wurtzite gallium phosphide by PBEsol => atomic volume 20 Å³ per atom; vs experiment: GaP (F-43m): volume = 20.24 Å³/atom (diffraction)
PbTi2HfO6 (lead titanium hafnium oxide) in Fm-3m, at 8 GPa by LAK => atomic volume 12 Å³ per atom
Hf2ZrSnS8 (hafnium zirconium tin sulfide) in P2/m by rev-vdW-DF2 => atomic volume 23 Å³ per atom
C4H12Br4FeP in F-43m, biaxially strained by -1% in the (001) plane by rVV10 => atomic volume 15 Å³ per atom
xenon in P6_3/mmc, at 1.5 GPa by HSE06+D3 => atomic volume 52 Å³ per atom
Zn7S2Te5 in R3m by MACE-MPA-0 (machine-learned potential) => atomic volume 27 Å³ per atom
Rh3AgCu2Al2 in Pmmm by r2SCAN => atomic volume 13 Å³ per atom
ordered CaPtSi0.75Ge0.25 in R3 by MACE-MPA-0 (machine-learned potential) => atomic volume 22 Å³ per atom
Ti2CrRuN4 (titanium chromium ruthenium nitride) in P3m1 by PBEsol => atomic volume 9 Å³ per atom
Cs2NaSbF6 in Fm-3m by HSE06 => atomic volume 19 Å³ per atom
Li2MgTiS4 (lithium magnesium titanium sulfide) in I-4 by PBEsol => atomic volume 21 Å³ per atom
In5Ga3Te8 in Pm by PBEsol => atomic volume 28 Å³ per atom
double perovskite Ba2ZnMoO6 by HSEsol => atomic volume 13 Å³ per atom
PtLi7 in Fm-3m, +1% biaxial strain in the (001) plane by MACE-MPA-0 (machine-learned potential) => atomic volume 16 Å³ per atom
Ba2CoAl in R3m by PET-OMat-S (machine-learned potential) => atomic volume 35 Å³ per atom
KLiCrO4 in I-4, +1% biaxial strain in the (001) plane by HSE06 => atomic volume 18 Å³ per atom; vs experiment: unstrained KLiCrO4 (Pna21): volume = 15.01 Å³/atom (diffraction)
MnFe2CoNi intermetallic in Fmm2, ε_[010] = -1%, uniaxial by PET-OMat-S (machine-learned potential) => atomic volume 11 Å³ per atom
Hg2Zn3Se4Te in R3m, at 2 GPa by SOGGA => atomic volume 25 Å³ per atom
Au2GeSe3 in Imm2 by PET-OMat-S (machine-learned potential) => atomic volume 26 Å³ per atom
Cr2SbTe6 in P-31m by PBEsol => atomic volume 27 Å³ per atom
In4Ga2Se5S in P3m1 by PET-MAD-S 1.6+D3(BJ) (machine-learned potential) => atomic volume 27 Å³ per atom
Au2HfSSe2 in C2/m by rSCAN => atomic volume 24 Å³ per atom
AuCuO (gold copper oxide) in P2_1/m, biaxially strained by -0.5% in the (100) plane by PBEsol => atomic volume 15 Å³ per atom
W5Te8 (tungsten telluride) in C2/m by PET-MAD-S 1.6 (machine-learned potential) => atomic volume 24 Å³ per atom
L12 TiCo3 in Pm-3m by PET-OMat-S (machine-learned potential) => atomic volume 11 Å³ per atom; vs experiment: volume = 11.80 Å³/atom (diffraction)
GeNH6F in R3m by CHGNet 0.3.0+D3(BJ) (machine-learned potential) => atomic volume 10 Å³ per atom
cubic CsCdCl3 in Pm-3m by MACE-MPA-0 (machine-learned potential) => atomic volume 31 Å³ per atom; vs experiment: volume = 28.12 Å³/atom (diffraction)
C2H6N10O2 in P-1 by rVV10 => atomic volume 9 Å³ per atom; vs experiment: volume = 8.73 Å³/atom (153 K, diffraction)
C4H4Cl2HgN2O in P2_1/c, at 3 GPa by r2SCAN+D3(BJ) => atomic volume 12 Å³ per atom; vs experiment: C4H4Cl2HgN2O (P21/c) at ambient pressure: volume = 13.60 Å³/atom (295 K, diffraction)
Zn7Sn intermetallic in Fm-3m by PBEsol => atomic volume 16 Å³ per atom
vanadium(III) fluoride in Pm-3m, parallel spin configuration by PBEsol => atomic volume 14 Å³ per atom; vs experiment: VF3 (R-3c): volume = 12.95 Å³/atom (diffraction)
ordered In0.2Al0.8P0.8Sb0.2 in R3m, biaxially strained by +2% in the (0001) plane by r2SCAN-L => atomic volume 24 Å³ per atom